Task: estimate the DFT-r2SCAN result for TiAl3-type Ga3Nb.
Answer: average volume per atom 16 Å3/atom
In the lab, Ga3Nb (I4/mmm) shows a volume of 15.65 Å³/atom (293 K, diffraction).

Q: What does PBE+D3(BJ) give for GeSSe (P3m1)?
A: The average volume per atom is 21 Å3/atom.